DFT results

Formula, Space group, System, measured, Theory, Remark, Result
Ni2Ga2Si, C2/m, -, -, PBEsol+DMFT, -, maximum long-time d-shell magnetic moment in the paramagnetic phase 0.034 μB; largest instantaneous d-shell moment m_inst 0.965 μB; mass enhancement m*/m 1.099
Cu3Sn, Pm-3m, -, "Cu3Sn (Cmcm): band gap = 0 eV (metallic, no gap)", LDA, -, calculated band gap Eg 0.00 eV
BaAuSn3, I4mm, -, -, r²SCAN, without LO-TO splitting, highest optical phonon frequency at Γ 161 cm^-1
Hf4AuC2As, P-6m2, -, -, PET-OMat-S (machine-learned potential), -, average volume per atom 16.2 A^3/atom
wurtzite ZnO, P6_3mc, [11-20] axis strained uniaxially by +2%, "unstrained ZnO (wurtzite, P63mc): band gap = 3.2 eV", WC, -, calculated lowest direct bandgap 0.639 eV
MgBe2SeS2, Cc, [001] axis strained uniaxially by -2.4%, -, r²SCAN, -, calculated band gap Eg 3.13 eV
Ti2TaAu, Ama2, lattice fixed to that of Ti2VAu, -, r2SCAN+SOC, "doubtful: the average over energy may be far from the value at the Fermi level itself, and can even change the other way", DOS near EF (about ±0.2 eV) 0.604 states/eV per atom
Cd3Hg3Se5Te, P3m1, biaxially strained by -0.5% in the (10-10) plane, -, N12, -, average volume per atom 29.8 A^3/atom
Rb2NaTa3O9, P-3m1, -, -, r²SCAN, -, average volume per atom 12.8 A^3/atom
Sn5HgSe6, C2/m, -, -, SCAN, -, DOS near EF (about ±0.4 eV) 0.276 states/eV per atom
SnPtS4, P-3m1, -, -, optB88-vdW, -, calculated band gap Eg 0.78 eV
TaCo2Ga, Fm-3m, biaxially strained by -2.4% in the (001) plane, -, PET-OMat-S (machine-learned potential), -, energy difference ΔE with respect to the unstrained lattice 6.576 meV/atom; mean in-plane stress σ∥ (positive = tensile) -1.771 GPa